Computed values

Task: estimate the Boltzmann equation in PET-MAD, on a structure that the potential relaxed and DFT didn't result for Rb$_5$AlO$_4$ [P2$_1$/c, monoclinic] (temperature: 300).
Answer: average lattice thermal conductivity at room temperature from the Boltzmann transport equation with a machine-learned potential 0.55 W m⁻¹ K⁻¹, BTE-calculated κ$_{latt}$ in the direction of easiest heat flow at room temperature (ML interatomic potential) 0.58 W m⁻¹ K⁻¹, lattice thermal conductivity along the least conductive direction at room temperature (BTE, machine-learned potential) 0.53 W m⁻¹ K⁻¹, ratio of largest to smallest principal lattice thermal conductivity at room temperature from the phonon Boltzmann equation with a machine-learnt potential 1.08, mean phonon thermal conductivity κ$_{ph}$ at room temperature for isotopically pure material (Boltzmann transport, machine-learned force field) 0.55 W m⁻¹ K⁻¹ and mean relative phonon linewidth at room temperature (BTE, machine-learning potential) 5.14 %

Task: estimate the Boltzmann equation in PET-MAD, on a structure that the potential relaxed and DFT didn't result for ordered BeSn$_{0.5}$Ge$_{0.5}$P$_2$ [I$\bar{4}$2m, tetragonal] (temperature: 300).
Answer: average lattice thermal conductivity at room temperature from the Boltzmann transport equation with a machine-learned potential 40.36 W m⁻¹ K⁻¹, BTE-calculated κ$_{latt}$ in the direction of easiest heat flow at room temperature (ML interatomic potential) 46.99 W m⁻¹ K⁻¹, lattice thermal conductivity along the least conductive direction at room temperature (BTE, machine-learned potential) 27.12 W m⁻¹ K⁻¹, ratio of largest to smallest principal lattice thermal conductivity at room temperature from the phonon Boltzmann equation with a machine-learnt potential 1.73, mean phonon thermal conductivity κ$_{ph}$ at room temperature for isotopically pure material (Boltzmann transport, machine-learned force field) 47.19 W m⁻¹ K⁻¹ and mean relative phonon linewidth at room temperature (BTE, machine-learning potential) 0.33 %

Task: estimate the Boltzmann equation in PET-MAD, on a structure that the potential relaxed and DFT didn't result for ordered Mg$_2$Cd$_{0.5}$Zn$_{0.5}$As$_2$ [I4$_1$cd, tetragonal] (temperature: 300).
Answer: average lattice thermal conductivity at room temperature from the Boltzmann transport equation with a machine-learned potential 0.85 W m⁻¹ K⁻¹, BTE-calculated κ$_{latt}$ in the direction of easiest heat flow at room temperature (ML interatomic potential) 0.90 W m⁻¹ K⁻¹, lattice thermal conductivity along the least conductive direction at room temperature (BTE, machine-learned potential) 0.76 W m⁻¹ K⁻¹, ratio of largest to smallest principal lattice thermal conductivity at room temperature from the phonon Boltzmann equation with a machine-learnt potential 1.18, mean phonon thermal conductivity κ$_{ph}$ at room temperature for isotopically pure material (Boltzmann transport, machine-learned force field) 0.85 W m⁻¹ K⁻¹ and mean relative phonon linewidth at room temperature (BTE, machine-learning potential) 3.47 %

Task: estimate the Boltzmann equation in PET-MAD, on a structure that the potential relaxed and DFT didn't result for Al$_3$AsSe$_2$S [Cm, monoclinic] (temperature: 300).
Answer: average lattice thermal conductivity at room temperature from the Boltzmann transport equation with a machine-learned potential 14.59 W m⁻¹ K⁻¹, BTE-calculated κ$_{latt}$ in the direction of easiest heat flow at room temperature (ML interatomic potential) 20.11 W m⁻¹ K⁻¹, lattice thermal conductivity along the least conductive direction at room temperature (BTE, machine-learned potential) 9.31 W m⁻¹ K⁻¹, ratio of largest to smallest principal lattice thermal conductivity at room temperature from the phonon Boltzmann equation with a machine-learnt potential 2.16, mean phonon thermal conductivity κ$_{ph}$ at room temperature for isotopically pure material (Boltzmann transport, machine-learned force field) 15.19 W m⁻¹ K⁻¹ and mean relative phonon linewidth at room temperature (BTE, machine-learning potential) 0.65 %

Task: estimate the Boltzmann equation in PET-MAD, on a structure that the potential relaxed and DFT didn't result for In$_2$Te$_4$S [P$\bar{1}$, triclinic] (temperature: 300).
Answer: average lattice thermal conductivity at room temperature from the Boltzmann transport equation with a machine-learned potential 1.30 W m⁻¹ K⁻¹, BTE-calculated κ$_{latt}$ in the direction of easiest heat flow at room temperature (ML interatomic potential) 2.99 W m⁻¹ K⁻¹, lattice thermal conductivity along the least conductive direction at room temperature (BTE, machine-learned potential) 0.26 W m⁻¹ K⁻¹, ratio of largest to smallest principal lattice thermal conductivity at room temperature from the phonon Boltzmann equation with a machine-learnt potential 11.71, mean phonon thermal conductivity κ$_{ph}$ at room temperature for isotopically pure material (Boltzmann transport, machine-learned force field) 1.32 W m⁻¹ K⁻¹ and mean relative phonon linewidth at room temperature (BTE, machine-learning potential) 2.30 %

Q: What does Boltzmann equation in PET-MAD, on a structure that the potential relaxed and DFT didn't give for SiSeS [I$\bar{4}$2d, tetragonal] (temperature: 300)?
A: The average lattice thermal conductivity at room temperature from the Boltzmann transport equation with a machine-learned potential is 1.27 W m⁻¹ K⁻¹, the BTE-calculated κ$_{latt}$ in the direction of easiest heat flow at room temperature (ML interatomic potential) is 1.31 W m⁻¹ K⁻¹, the lattice thermal conductivity along the least conductive direction at room temperature (BTE, machine-learned potential) is 1.20 W m⁻¹ K⁻¹, the ratio of largest to smallest principal lattice thermal conductivity at room temperature from the phonon Boltzmann equation with a machine-learnt potential is 1.09, the mean phonon thermal conductivity κ$_{ph}$ at room temperature for isotopically pure material (Boltzmann transport, machine-learned force field) is 1.29 W m⁻¹ K⁻¹ and the mean relative phonon linewidth at room temperature (BTE, machine-learning potential) is 1.10 %.

Task: estimate the Boltzmann equation in PET-MAD, on a structure that the potential relaxed and DFT didn't result for HgZnSnTe$_4$ [P$\bar{4}$2$_1$m, tetragonal] (temperature: 300).
Answer: average lattice thermal conductivity at room temperature from the Boltzmann transport equation with a machine-learned potential 1.21 W m⁻¹ K⁻¹, BTE-calculated κ$_{latt}$ in the direction of easiest heat flow at room temperature (ML interatomic potential) 1.21 W m⁻¹ K⁻¹, lattice thermal conductivity along the least conductive direction at room temperature (BTE, machine-learned potential) 1.21 W m⁻¹ K⁻¹, ratio of largest to smallest principal lattice thermal conductivity at room temperature from the phonon Boltzmann equation with a machine-learnt potential 1.01, mean phonon thermal conductivity κ$_{ph}$ at room temperature for isotopically pure material (Boltzmann transport, machine-learned force field) 1.23 W m⁻¹ K⁻¹ and mean relative phonon linewidth at room temperature (BTE, machine-learning potential) 2.26 %

Q: What does Boltzmann equation in PET-MAD, on a structure that the potential relaxed and DFT didn't give for NaCoGeO$_4$ [Pmmn, orthorhombic] (temperature: 300)?
A: The average lattice thermal conductivity at room temperature from the Boltzmann transport equation with a machine-learned potential is 12.57 W m⁻¹ K⁻¹, the BTE-calculated κ$_{latt}$ in the direction of easiest heat flow at room temperature (ML interatomic potential) is 17.92 W m⁻¹ K⁻¹, the lattice thermal conductivity along the least conductive direction at room temperature (BTE, machine-learned potential) is 3.32 W m⁻¹ K⁻¹, the ratio of largest to smallest principal lattice thermal conductivity at room temperature from the phonon Boltzmann equation with a machine-learnt potential is 5.40, the mean phonon thermal conductivity κ$_{ph}$ at room temperature for isotopically pure material (Boltzmann transport, machine-learned force field) is 12.81 W m⁻¹ K⁻¹ and the mean relative phonon linewidth at room temperature (BTE, machine-learning potential) is 1.12 %.

Task: estimate the Boltzmann equation in PET-MAD, on a structure that the potential relaxed and DFT didn't result for BaLa$_2$Ga$_4$Ge$_4$As$_4$O$_2$ [R$\bar{3}$m, rhombohedral] (temperature: 300).
Answer: average lattice thermal conductivity at room temperature from the Boltzmann transport equation with a machine-learned potential 7.42 W m⁻¹ K⁻¹, BTE-calculated κ$_{latt}$ in the direction of easiest heat flow at room temperature (ML interatomic potential) 8.84 W m⁻¹ K⁻¹, lattice thermal conductivity along the least conductive direction at room temperature (BTE, machine-learned potential) 4.59 W m⁻¹ K⁻¹, ratio of largest to smallest principal lattice thermal conductivity at room temperature from the phonon Boltzmann equation with a machine-learnt potential 1.92, mean phonon thermal conductivity κ$_{ph}$ at room temperature for isotopically pure material (Boltzmann transport, machine-learned force field) 7.55 W m⁻¹ K⁻¹ and mean relative phonon linewidth at room temperature (BTE, machine-learning potential) 1.06 %

Task: estimate the Boltzmann equation in PET-MAD, on a structure that the potential relaxed and DFT didn't result for Li$_2$CuTaS$_4$ [P$\bar{4}$2m, tetragonal] (temperature: 300).
Answer: average lattice thermal conductivity at room temperature from the Boltzmann transport equation with a machine-learned potential 4.58 W m⁻¹ K⁻¹, BTE-calculated κ$_{latt}$ in the direction of easiest heat flow at room temperature (ML interatomic potential) 8.81 W m⁻¹ K⁻¹, lattice thermal conductivity along the least conductive direction at room temperature (BTE, machine-learned potential) 2.46 W m⁻¹ K⁻¹, ratio of largest to smallest principal lattice thermal conductivity at room temperature from the phonon Boltzmann equation with a machine-learnt potential 3.59, mean phonon thermal conductivity κ$_{ph}$ at room temperature for isotopically pure material (Boltzmann transport, machine-learned force field) 4.60 W m⁻¹ K⁻¹ and mean relative phonon linewidth at room temperature (BTE, machine-learning potential) 4.90 %

Q: What does Boltzmann equation in PET-MAD, on a structure that the potential relaxed and DFT didn't give for ordered Mg$_{2.5}$Zn$_{0.5}$Sb$_{1.5}$As$_{0.5}$ [P3m1, trigonal] (temperature: 300)?
A: The average lattice thermal conductivity at room temperature from the Boltzmann transport equation with a machine-learned potential is 0.70 W m⁻¹ K⁻¹, the BTE-calculated κ$_{latt}$ in the direction of easiest heat flow at room temperature (ML interatomic potential) is 0.71 W m⁻¹ K⁻¹, the lattice thermal conductivity along the least conductive direction at room temperature (BTE, machine-learned potential) is 0.67 W m⁻¹ K⁻¹, the ratio of largest to smallest principal lattice thermal conductivity at room temperature from the phonon Boltzmann equation with a machine-learnt potential is 1.07, the mean phonon thermal conductivity κ$_{ph}$ at room temperature for isotopically pure material (Boltzmann transport, machine-learned force field) is 0.71 W m⁻¹ K⁻¹ and the mean relative phonon linewidth at room temperature (BTE, machine-learning potential) is 7.69 %.

Q: What does Boltzmann equation in PET-MAD, on a structure that the potential relaxed and DFT didn't give for ZnAl10O16 [R3m] (temperature: 300, grain: 20)?
A: The average lattice thermal conductivity at room temperature from the Boltzmann transport equation with a machine-learned potential is 19.12 W m⁻¹ K⁻¹, the BTE-calculated κ$_{latt}$ in the direction of easiest heat flow at room temperature (ML interatomic potential) is 20.95 W m⁻¹ K⁻¹, the lattice thermal conductivity along the least conductive direction at room temperature (BTE, machine-learned potential) is 15.46 W m⁻¹ K⁻¹, the ratio of largest to smallest principal lattice thermal conductivity at room temperature from the phonon Boltzmann equation with a machine-learnt potential is 1.36, the mean phonon thermal conductivity κ$_{ph}$ at room temperature for isotopically pure material (Boltzmann transport, machine-learned force field) is 19.44 W m⁻¹ K⁻¹ and the mean relative phonon linewidth at room temperature (BTE, machine-learning potential) is 0.83 %.

Q: What does Boltzmann equation in PET-MAD, on a structure that the potential relaxed and DFT didn't give for KTiO$_2$ [R$\bar{3}$m, rhombohedral] (temperature: 300)?
A: The average lattice thermal conductivity at room temperature from the Boltzmann transport equation with a machine-learned potential is 7.01 W m⁻¹ K⁻¹, the BTE-calculated κ$_{latt}$ in the direction of easiest heat flow at room temperature (ML interatomic potential) is 7.08 W m⁻¹ K⁻¹, the lattice thermal conductivity along the least conductive direction at room temperature (BTE, machine-learned potential) is 6.87 W m⁻¹ K⁻¹, the ratio of largest to smallest principal lattice thermal conductivity at room temperature from the phonon Boltzmann equation with a machine-learnt potential is 1.03, the mean phonon thermal conductivity κ$_{ph}$ at room temperature for isotopically pure material (Boltzmann transport, machine-learned force field) is 7.06 W m⁻¹ K⁻¹ and the mean relative phonon linewidth at room temperature (BTE, machine-learning potential) is 4.75 %.

Task: estimate the Boltzmann equation in PET-MAD, on a structure that the potential relaxed and DFT didn't result for CuBS$_2$ [I$\bar{4}$2d, tetragonal] (temperature: 300).
Answer: average lattice thermal conductivity at room temperature from the Boltzmann transport equation with a machine-learned potential 10.38 W m⁻¹ K⁻¹, BTE-calculated κ$_{latt}$ in the direction of easiest heat flow at room temperature (ML interatomic potential) 11.58 W m⁻¹ K⁻¹, lattice thermal conductivity along the least conductive direction at room temperature (BTE, machine-learned potential) 9.79 W m⁻¹ K⁻¹, ratio of largest to smallest principal lattice thermal conductivity at room temperature from the phonon Boltzmann equation with a machine-learnt potential 1.18, mean phonon thermal conductivity κ$_{ph}$ at room temperature for isotopically pure material (Boltzmann transport, machine-learned force field) 10.54 W m⁻¹ K⁻¹ and mean relative phonon linewidth at room temperature (BTE, machine-learning potential) 1.61 %

Q: What does Boltzmann equation in PET-MAD, on a structure that the potential relaxed and DFT didn't give for CuBe6BSe8 [P-42m] (temperature: 300)?
A: The average lattice thermal conductivity at room temperature from the Boltzmann transport equation with a machine-learned potential is 23.67 W m⁻¹ K⁻¹, the BTE-calculated κ$_{latt}$ in the direction of easiest heat flow at room temperature (ML interatomic potential) is 25.19 W m⁻¹ K⁻¹, the lattice thermal conductivity along the least conductive direction at room temperature (BTE, machine-learned potential) is 20.61 W m⁻¹ K⁻¹, the ratio of largest to smallest principal lattice thermal conductivity at room temperature from the phonon Boltzmann equation with a machine-learnt potential is 1.22, the mean phonon thermal conductivity κ$_{ph}$ at room temperature for isotopically pure material (Boltzmann transport, machine-learned force field) is 27.02 W m⁻¹ K⁻¹ and the mean relative phonon linewidth at room temperature (BTE, machine-learning potential) is 0.49 %.

Q: What does Boltzmann equation in PET-MAD, on a structure that the potential relaxed and DFT didn't give for LaZnAsO [R-3m] (temperature: 300)?
A: The average lattice thermal conductivity at room temperature from the Boltzmann transport equation with a machine-learned potential is 5.80 W m⁻¹ K⁻¹, the BTE-calculated κ$_{latt}$ in the direction of easiest heat flow at room temperature (ML interatomic potential) is 6.88 W m⁻¹ K⁻¹, the lattice thermal conductivity along the least conductive direction at room temperature (BTE, machine-learned potential) is 3.64 W m⁻¹ K⁻¹, the ratio of largest to smallest principal lattice thermal conductivity at room temperature from the phonon Boltzmann equation with a machine-learnt potential is 1.89, the mean phonon thermal conductivity κ$_{ph}$ at room temperature for isotopically pure material (Boltzmann transport, machine-learned force field) is 5.84 W m⁻¹ K⁻¹ and the mean relative phonon linewidth at room temperature (BTE, machine-learning potential) is 2.30 %.

Task: estimate the Boltzmann equation in PET-OMat, on a structure that the potential relaxed and DFT didn't result for Cu$_3$WO$_6$ [Pa$\bar{3}$, cubic] (temperature: 300).
Answer: average lattice thermal conductivity at room temperature from the Boltzmann transport equation with a machine-learned potential 1.57 W m⁻¹ K⁻¹, BTE-calculated κ$_{latt}$ in the direction of easiest heat flow at room temperature (ML interatomic potential) 1.57 W m⁻¹ K⁻¹, lattice thermal conductivity along the least conductive direction at room temperature (BTE, machine-learned potential) 1.57 W m⁻¹ K⁻¹, ratio of largest to smallest principal lattice thermal conductivity at room temperature from the phonon Boltzmann equation with a machine-learnt potential 1.00, mean phonon thermal conductivity κ$_{ph}$ at room temperature for isotopically pure material (Boltzmann transport, machine-learned force field) 1.57 W m⁻¹ K⁻¹ and mean relative phonon linewidth at room temperature (BTE, machine-learning potential) 5.27 %

Task: estimate the Boltzmann equation in PET-OMat, on a structure that the potential relaxed and DFT didn't result for BaCuGe2O6 [Pbca] (temperature: 300).
Answer: average lattice thermal conductivity at room temperature from the Boltzmann transport equation with a machine-learned potential 1.27 W m⁻¹ K⁻¹, BTE-calculated κ$_{latt}$ in the direction of easiest heat flow at room temperature (ML interatomic potential) 1.52 W m⁻¹ K⁻¹, lattice thermal conductivity along the least conductive direction at room temperature (BTE, machine-learned potential) 1.03 W m⁻¹ K⁻¹, ratio of largest to smallest principal lattice thermal conductivity at room temperature from the phonon Boltzmann equation with a machine-learnt potential 1.48, mean phonon thermal conductivity κ$_{ph}$ at room temperature for isotopically pure material (Boltzmann transport, machine-learned force field) 1.27 W m⁻¹ K⁻¹ and mean relative phonon linewidth at room temperature (BTE, machine-learning potential) 3.64 %

Task: estimate the Boltzmann equation in PET-MAD, on a structure that the potential relaxed and DFT didn't result for Mg$_{13}$Se$_7$S$_6$ [R$\bar{3}$, rhombohedral] (temperature: 300).
Answer: average lattice thermal conductivity at room temperature from the Boltzmann transport equation with a machine-learned potential 2.81 W m⁻¹ K⁻¹, BTE-calculated κ$_{latt}$ in the direction of easiest heat flow at room temperature (ML interatomic potential) 3.09 W m⁻¹ K⁻¹, lattice thermal conductivity along the least conductive direction at room temperature (BTE, machine-learned potential) 2.67 W m⁻¹ K⁻¹, ratio of largest to smallest principal lattice thermal conductivity at room temperature from the phonon Boltzmann equation with a machine-learnt potential 1.16, mean phonon thermal conductivity κ$_{ph}$ at room temperature for isotopically pure material (Boltzmann transport, machine-learned force field) 2.84 W m⁻¹ K⁻¹ and mean relative phonon linewidth at room temperature (BTE, machine-learning potential) 2.93 %

Task: estimate the Boltzmann equation in PET-MAD, on a structure that the potential relaxed and DFT didn't result for PtSnO$_4$ [Cmmm, orthorhombic] (temperature: 300).
Answer: average lattice thermal conductivity at room temperature from the Boltzmann transport equation with a machine-learned potential 21.51 W m⁻¹ K⁻¹, BTE-calculated κ$_{latt}$ in the direction of easiest heat flow at room temperature (ML interatomic potential) 34.84 W m⁻¹ K⁻¹, lattice thermal conductivity along the least conductive direction at room temperature (BTE, machine-learned potential) 13.86 W m⁻¹ K⁻¹, ratio of largest to smallest principal lattice thermal conductivity at room temperature from the phonon Boltzmann equation with a machine-learnt potential 2.51, mean phonon thermal conductivity κ$_{ph}$ at room temperature for isotopically pure material (Boltzmann transport, machine-learned force field) 21.89 W m⁻¹ K⁻¹ and mean relative phonon linewidth at room temperature (BTE, machine-learning potential) 1.11 %

Task: estimate the Boltzmann equation in PET-MAD, on a structure that the potential relaxed and DFT didn't result for germanium telluride (GeTe) [P6$_3$mc, hexagonal] (temperature: 300).
Answer: average lattice thermal conductivity at room temperature from the Boltzmann transport equation with a machine-learned potential 3.75 W m⁻¹ K⁻¹, BTE-calculated κ$_{latt}$ in the direction of easiest heat flow at room temperature (ML interatomic potential) 5.42 W m⁻¹ K⁻¹, lattice thermal conductivity along the least conductive direction at room temperature (BTE, machine-learned potential) 0.42 W m⁻¹ K⁻¹, ratio of largest to smallest principal lattice thermal conductivity at room temperature from the phonon Boltzmann equation with a machine-learnt potential 13.04, mean phonon thermal conductivity κ$_{ph}$ at room temperature for isotopically pure material (Boltzmann transport, machine-learned force field) 3.83 W m⁻¹ K⁻¹ and mean relative phonon linewidth at room temperature (BTE, machine-learning potential) 1.80 %
Measurements on GeTe (R3m) find a thermal conductivity of 8 W/(m K) (300 K).

Q: What does Boltzmann equation in PET-MAD, on a structure that the potential relaxed and DFT didn't give for potassium metagallate (KGaO$_2$) [Pbca, orthorhombic] (temperature: 300)?
A: The average lattice thermal conductivity at room temperature from the Boltzmann transport equation with a machine-learned potential is 1.24 W m⁻¹ K⁻¹, the mean phonon thermal conductivity κ$_{ph}$ at room temperature for isotopically pure material (Boltzmann transport, machine-learned force field) is 1.24 W m⁻¹ K⁻¹, the mean relative phonon linewidth at room temperature (BTE, machine-learning potential) is 6.18 %, the MLIP-BTE ratio of four-phonon to total scattering for heat-conducting modes at room temperature is 20.4 % and the κ-weighted median phonon MFP (MLIP, BTE, 300 K) is 4.3 nm.

Q: What does Boltzmann equation in PET-MAD, on a structure that the potential relaxed and DFT didn't give for CdGe$_{14}$Se$_2$ [P$\bar{3}$m1, trigonal] (temperature: 300)?
A: The average lattice thermal conductivity at room temperature from the Boltzmann transport equation with a machine-learned potential is 8.91 W m⁻¹ K⁻¹, the BTE-calculated κ$_{latt}$ in the direction of easiest heat flow at room temperature (ML interatomic potential) is 10.76 W m⁻¹ K⁻¹, the lattice thermal conductivity along the least conductive direction at room temperature (BTE, machine-learned potential) is 5.21 W m⁻¹ K⁻¹, the ratio of largest to smallest principal lattice thermal conductivity at room temperature from the phonon Boltzmann equation with a machine-learnt potential is 2.06, the mean phonon thermal conductivity κ$_{ph}$ at room temperature for isotopically pure material (Boltzmann transport, machine-learned force field) is 9.54 W m⁻¹ K⁻¹ and the mean relative phonon linewidth at room temperature (BTE, machine-learning potential) is 1.59 %.

Task: estimate the Boltzmann equation in PET-MAD, on a structure that the potential relaxed and DFT didn't result for Cs3Ag2CuSi3Te9 [P213] (temperature: 300).
Answer: average lattice thermal conductivity at room temperature from the Boltzmann transport equation with a machine-learned potential 0.16 W m⁻¹ K⁻¹, BTE-calculated κ$_{latt}$ in the direction of easiest heat flow at room temperature (ML interatomic potential) 0.16 W m⁻¹ K⁻¹, lattice thermal conductivity along the least conductive direction at room temperature (BTE, machine-learned potential) 0.16 W m⁻¹ K⁻¹, ratio of largest to smallest principal lattice thermal conductivity at room temperature from the phonon Boltzmann equation with a machine-learnt potential 1.00, mean phonon thermal conductivity κ$_{ph}$ at room temperature for isotopically pure material (Boltzmann transport, machine-learned force field) 0.16 W m⁻¹ K⁻¹ and mean relative phonon linewidth at room temperature (BTE, machine-learning potential) 7.23 %

Q: What does Boltzmann equation in PET-MAD, on a structure that the potential relaxed and DFT didn't give for Hf$_4$Zr$_6$Rh$_9$AuGe$_2$Bi$_8$ [P$\bar{4}$, tetragonal] (temperature: 300)?
A: The average lattice thermal conductivity at room temperature from the Boltzmann transport equation with a machine-learned potential is 4.66 W m⁻¹ K⁻¹, the BTE-calculated κ$_{latt}$ in the direction of easiest heat flow at room temperature (ML interatomic potential) is 5.36 W m⁻¹ K⁻¹, the lattice thermal conductivity along the least conductive direction at room temperature (BTE, machine-learned potential) is 4.31 W m⁻¹ K⁻¹, the ratio of largest to smallest principal lattice thermal conductivity at room temperature from the phonon Boltzmann equation with a machine-learnt potential is 1.24, the mean phonon thermal conductivity κ$_{ph}$ at room temperature for isotopically pure material (Boltzmann transport, machine-learned force field) is 4.67 W m⁻¹ K⁻¹ and the mean relative phonon linewidth at room temperature (BTE, machine-learning potential) is 0.66 %.

Task: estimate the Boltzmann equation in PET-MAD, on a structure that the potential relaxed and DFT didn't result for MgIn4P4Te [R3m] (temperature: 300).
Answer: average lattice thermal conductivity at room temperature from the Boltzmann transport equation with a machine-learned potential 18.10 W m⁻¹ K⁻¹, BTE-calculated κ$_{latt}$ in the direction of easiest heat flow at room temperature (ML interatomic potential) 20.73 W m⁻¹ K⁻¹, lattice thermal conductivity along the least conductive direction at room temperature (BTE, machine-learned potential) 12.84 W m⁻¹ K⁻¹, ratio of largest to smallest principal lattice thermal conductivity at room temperature from the phonon Boltzmann equation with a machine-learnt potential 1.62, mean phonon thermal conductivity κ$_{ph}$ at room temperature for isotopically pure material (Boltzmann transport, machine-learned force field) 18.48 W m⁻¹ K⁻¹ and mean relative phonon linewidth at room temperature (BTE, machine-learning potential) 0.58 %

Task: estimate the Boltzmann equation in PET-MAD, on a structure that the potential relaxed and DFT didn't result for RuBe$_4$Si [F$\bar{4}$3m, cubic] (temperature: 300) (remark: without scattering by electrons).
Answer: average lattice thermal conductivity at room temperature from the Boltzmann transport equation with a machine-learned potential 19.57 W m⁻¹ K⁻¹, BTE-calculated κ$_{latt}$ in the direction of easiest heat flow at room temperature (ML interatomic potential) 19.57 W m⁻¹ K⁻¹, lattice thermal conductivity along the least conductive direction at room temperature (BTE, machine-learned potential) 19.57 W m⁻¹ K⁻¹, ratio of largest to smallest principal lattice thermal conductivity at room temperature from the phonon Boltzmann equation with a machine-learnt potential 1.00, mean phonon thermal conductivity κ$_{ph}$ at room temperature for isotopically pure material (Boltzmann transport, machine-learned force field) 20.37 W m⁻¹ K⁻¹ and 300 K lattice thermal conductivity (LTC) along a from the Peierls–Boltzmann equation using a machine-learned potential 19.57 W m⁻¹ K⁻¹

Q: What does Boltzmann equation in PET-MAD, on a structure that the potential relaxed and DFT didn't give for CuCdGe3As5 [P1] (temperature: 300)?
A: The average lattice thermal conductivity at room temperature from the Boltzmann transport equation with a machine-learned potential is 7.79 W m⁻¹ K⁻¹, the BTE-calculated κ$_{latt}$ in the direction of easiest heat flow at room temperature (ML interatomic potential) is 8.01 W m⁻¹ K⁻¹, the lattice thermal conductivity along the least conductive direction at room temperature (BTE, machine-learned potential) is 7.41 W m⁻¹ K⁻¹, the ratio of largest to smallest principal lattice thermal conductivity at room temperature from the phonon Boltzmann equation with a machine-learnt potential is 1.08, the mean phonon thermal conductivity κ$_{ph}$ at room temperature for isotopically pure material (Boltzmann transport, machine-learned force field) is 7.89 W m⁻¹ K⁻¹ and the mean relative phonon linewidth at room temperature (BTE, machine-learning potential) is 1.06 %.

Q: What does Boltzmann equation in PET-MAD, on a structure that the potential relaxed and DFT didn't give for Al$_2$TeO$_6$ [P4$_2$/mnm, tetragonal] (temperature: 300)?
A: The average lattice thermal conductivity at room temperature from the Boltzmann transport equation with a machine-learned potential is 30.84 W m⁻¹ K⁻¹, the BTE-calculated κ$_{latt}$ in the direction of easiest heat flow at room temperature (ML interatomic potential) is 35.26 W m⁻¹ K⁻¹, the lattice thermal conductivity along the least conductive direction at room temperature (BTE, machine-learned potential) is 28.63 W m⁻¹ K⁻¹, the ratio of largest to smallest principal lattice thermal conductivity at room temperature from the phonon Boltzmann equation with a machine-learnt potential is 1.23, the mean phonon thermal conductivity κ$_{ph}$ at room temperature for isotopically pure material (Boltzmann transport, machine-learned force field) is 31.89 W m⁻¹ K⁻¹ and the mean relative phonon linewidth at room temperature (BTE, machine-learning potential) is 0.64 %.

Task: estimate the Boltzmann equation in PET-MAD, on a structure that the potential relaxed and DFT didn't result for CdP2 [Pna21] (temperature: 300).
Answer: average lattice thermal conductivity at room temperature from the Boltzmann transport equation with a machine-learned potential 7.44 W m⁻¹ K⁻¹, BTE-calculated κ$_{latt}$ in the direction of easiest heat flow at room temperature (ML interatomic potential) 8.00 W m⁻¹ K⁻¹, lattice thermal conductivity along the least conductive direction at room temperature (BTE, machine-learned potential) 7.00 W m⁻¹ K⁻¹, ratio of largest to smallest principal lattice thermal conductivity at room temperature from the phonon Boltzmann equation with a machine-learnt potential 1.14, mean phonon thermal conductivity κ$_{ph}$ at room temperature for isotopically pure material (Boltzmann transport, machine-learned force field) 7.59 W m⁻¹ K⁻¹ and mean relative phonon linewidth at room temperature (BTE, machine-learning potential) 1.14 %
Experimentally, CdP2 (P43212) has a thermal conductivity of 15 W/(m K) (single crystal, 300 K).

Task: estimate the Boltzmann equation in PET-MAD, on a structure that the potential relaxed and DFT didn't result for Zn$_2$SnAs$_2$I$_2$ [P$\bar{4}$m2, tetragonal] (temperature: 300).
Answer: average lattice thermal conductivity at room temperature from the Boltzmann transport equation with a machine-learned potential 4.86 W m⁻¹ K⁻¹, BTE-calculated κ$_{latt}$ in the direction of easiest heat flow at room temperature (ML interatomic potential) 7.09 W m⁻¹ K⁻¹, lattice thermal conductivity along the least conductive direction at room temperature (BTE, machine-learned potential) 0.41 W m⁻¹ K⁻¹, ratio of largest to smallest principal lattice thermal conductivity at room temperature from the phonon Boltzmann equation with a machine-learnt potential 17.44, mean phonon thermal conductivity κ$_{ph}$ at room temperature for isotopically pure material (Boltzmann transport, machine-learned force field) 4.91 W m⁻¹ K⁻¹ and mean relative phonon linewidth at room temperature (BTE, machine-learning potential) 1.25 %

Task: estimate the Boltzmann equation in PET-MAD, on a structure that the potential relaxed and DFT didn't result for Sc6WO12 [R-3] (temperature: 300).
Answer: average lattice thermal conductivity at room temperature from the Boltzmann transport equation with a machine-learned potential 7.36 W m⁻¹ K⁻¹, BTE-calculated κ$_{latt}$ in the direction of easiest heat flow at room temperature (ML interatomic potential) 7.75 W m⁻¹ K⁻¹, lattice thermal conductivity along the least conductive direction at room temperature (BTE, machine-learned potential) 6.59 W m⁻¹ K⁻¹, ratio of largest to smallest principal lattice thermal conductivity at room temperature from the phonon Boltzmann equation with a machine-learnt potential 1.18, mean phonon thermal conductivity κ$_{ph}$ at room temperature for isotopically pure material (Boltzmann transport, machine-learned force field) 7.37 W m⁻¹ K⁻¹ and mean relative phonon linewidth at room temperature (BTE, machine-learning potential) 1.79 %